{"formula": "PtCu3", "sg": "Pm-3m", "xc": "rVV10", "lattice constant a [Å]": 3.756, "experiment": "a = 3.717 Å (cubic)"}
{"formula": "CoP2", "sg": "P21/c", "xc": "r²SCAN0", "lattice constant a [Å]": 5.492, "lattice constant b [Å]": 5.505, "lattice constant c [Å]": 5.546, "cell angle β [degrees]": 115.69, "experiment": "a = 5.55, b = 5.54, c = 5.61 Å (powder, on the paper's own axes)"}
{"formula": "barite-type PbSO4", "xc": "B3LYP", "lattice constant a [Å]": 8.625, "lattice constant b [Å]": 5.597, "lattice constant c [Å]": 7.165, "experiment": "a = 8.48 Å (synchrotron powder XRD, on the paper's own axes)"}
{"formula": "chalcopyrite CdSnP2", "xc": "BLYP", "lattice constant a [Å]": 6.102, "lattice constant c [Å]": 11.968, "experiment": "a = 5.9 Å"}
{"formula": "B2 CoAl", "sg": "Pm-3m", "xc": "vdW-DF3-opt2", "lattice constant a [Å]": 2.834, "experiment": "a = 2.86 Å (CsCl type)"}
{"formula": "palmierite-type Sr3(PO4)2", "xc": "r²SCANh", "lattice constant a [Å]": 5.381, "lattice constant c [Å]": 19.775, "experiment": "a = 5.389, c = 19.79 Å (rhombohedral, hexagonal axes)"}
{"formula": "LuSi", "sg": "Cmcm", "xc": "HSE06", "lattice constant a [Å]": 4.158, "lattice constant b [Å]": 10.287, "lattice constant c [Å]": 3.761, "experiment": "a = 4.15, c = 3.75 Å (on the paper's own axes)"}
{"formula": "CdCl2", "sg": "R-3m", "xc": "HSE06", "lattice constant a [Å]": 3.881, "lattice constant c [Å]": 19.630, "experiment": "a = 3.854, c = 17.46 Å (hexagonal)"}
{"formula": "perovskite SrGeO3", "xc": "r2SCAN", "lattice constant a [Å]": 3.806}
{"formula": "CrAs", "sg": "Pnma", "xc": "rev-vdW-DF2", "lattice constant a [Å]": 5.513, "lattice constant b [Å]": 3.601, "lattice constant c [Å]": 6.088, "experiment": "a = 3.49 Å (oP8, on the paper's own axes)"}
{"formula": "rock-salt SrTe", "xc": "LAK", "lattice constant a [Å]": 6.783, "experiment": "a = 6.65 Å (rock salt)"}
{"formula": "NaCeP2Se6", "sg": "P2_1/c", "xc": "rev-vdW-DF2", "lattice constant a [Å]": 12.126, "lattice constant b [Å]": 7.686, "lattice constant c [Å]": 11.674, "cell angle β [degrees]": 111.78}
{"formula": "rock-salt KF", "xc": "optB88-vdW", "lattice constant a [Å]": 5.317, "experiment": "a = 5.33 Å"}
{"formula": "Mn2ZnAs2", "sg": "P-3m1", "xc": "vdW-DF2", "remark": "it relaxed far from the starting structure", "lattice constant a [Å]": 4.087, "lattice constant c [Å]": 9.579, "experiment": "a = 4.099, c = 6.572 Å (diffraction)"}
{"formula": "La3Si2", "sg": "P4/mbm", "xc": "r2SCAN", "lattice constant a [Å]": 7.961, "lattice constant c [Å]": 4.468, "experiment": "a = 7.87, c = 4.5 Å"}
{"formula": "Ni3Ti-type TiPd3", "xc": "HSEsol", "lattice constant a [Å]": 5.445, "lattice constant c [Å]": 8.888, "experiment": "a = 5.49, c = 8.98 Å (DO24)"}
{"formula": "D022 TiAl3", "xc": "PBE", "lattice constant a [Å]": 3.845, "lattice constant c [Å]": 8.623, "experiment": "a = 3.848, c = 8.596 Å"}
{"formula": "PbO", "sg": "P4/nmm", "xc": "PBEsol", "lattice constant a [Å]": 3.987, "lattice constant c [Å]": 5.088, "experiment": "a = 3.975, c = 5.023 Å (red, tetragonal, 300 K)"}
{"formula": "C15 LuRh2", "sg": "Fd-3m", "xc": "B3LYP", "lattice constant a [Å]": 7.506, "experiment": "a = 7.404 Å (C15)"}
{"formula": "Pd2Si", "sg": "P-62m", "xc": "revTPSS", "lattice constant a [Å]": 6.499, "lattice constant c [Å]": 3.406, "experiment": "a = 6.493 Å (Fe2P type)"}
{"formula": "antifluorite Rb2S", "sg": "Fm-3m", "xc": "B3LYP", "lattice constant a [Å]": 7.892, "experiment": "a = 7.65 Å (antifluorite)"}
{"formula": "A-type La2O3", "xc": "r²SCAN0", "lattice constant a [Å]": 3.921, "lattice constant c [Å]": 6.112, "experiment": "a = 3.93, c = 6.12 Å (powder X-ray diffraction)"}
{"formula": "KH3Se2O6", "sg": "Pbcn", "xc": "HSE06", "lattice constant a [Å]": 16.452, "lattice constant b [Å]": 6.468, "lattice constant c [Å]": 6.480}
{"formula": "Ba2SmInTe5", "sg": "Cmc2_1", "xc": "r²SCAN0", "lattice constant a [Å]": 4.578, "lattice constant b [Å]": 20.507, "lattice constant c [Å]": 14.332, "experiment": "a = 4.535, b = 20.151, c = 14.086 Å (153 K, diffraction, on the paper's own axes)"}
{"formula": "IrSi3", "sg": "P6_3mc", "xc": "revTPSS", "lattice constant a [Å]": 4.744, "lattice constant c [Å]": 6.205, "experiment": "a = 4.35, c = 6.63 Å (hexagonal)"}
{"formula": "Na3WO4Cl", "sg": "P4/nmm", "xc": "PBEsol", "lattice constant a [Å]": 7.493, "lattice constant c [Å]": 5.321, "experiment": "a = 7.518, c = 5.36 Å (293 K, diffraction)"}
{"formula": "EuAuSb", "sg": "P6_3/mmc", "xc": "RPBE", "lattice constant a [Å]": 4.786, "lattice constant c [Å]": 8.605, "experiment": "a = 4.671 Å (X-ray diffraction)"}
{"formula": "niningerite (MgS)", "xc": "vdW-DF-cx", "lattice constant a [Å]": 5.205, "experiment": "a = 5.203 Å (powder, X-ray diffraction)"}
{"formula": "scheelite-type KIO4", "xc": "PBE", "lattice constant a [Å]": 5.871, "lattice constant c [Å]": 13.010, "experiment": "a = 5.726, c = 12.607 Å (single crystal, 297 K, single-crystal X-ray diffraction)"}
{"formula": "AlN", "sg": "F-43m", "xc": "r²SCAN0", "lattice constant a [Å]": 4.347, "experiment": "a = 4.38 Å (zincblende, 298 K)"}
{"formula": "Te-I", "xc": "vdW-DF3-opt2", "lattice constant a [Å]": 4.373, "lattice constant c [Å]": 6.002, "experiment": "a = 4.456, c = 5.928 Å (293 K, selected value from a critical compilation)"}
{"formula": "orthorhombic CuGeO3", "xc": "B3LYP", "lattice constant a [Å]": 9.384, "lattice constant b [Å]": 2.971, "lattice constant c [Å]": 5.095, "experiment": "a = 8.5, b = 2.93, c = 4.8 Å (diffraction, on the paper's own axes)"}